Formula	Symmetry	observed	Method	Bulk modulus [GPa]
TlHf₂N	#194	-	r²SCAN	152
A15 niobium-tin	-	bulk modulus 160 GPa (300 K)	LDA	187
Rb2CdSnTe4	I-42m	-	r2SCAN+rVV10	20
AlUGe₂	#123	-	r²SCAN	91
Sc₆As₅S	#12	-	r²SCAN	94
PdTi₂N	#194	-	r²SCAN	200
Heusler LuPd2In	Fm-3m	-	r²SCAN	124
hexagonal GaInO₃	#194	-	r2SCAN+rVV10	202
InSiSe3	R-3	-	r2SCAN+rVV10	33
Rh₇Ge	#225	-	r²SCAN	263
Sn₁₃Fe₂	#2	-	r²SCAN	41
MgF2	Pbcn	bulk modulus 69 GPa (α-PbO2 type)	r²SCAN	102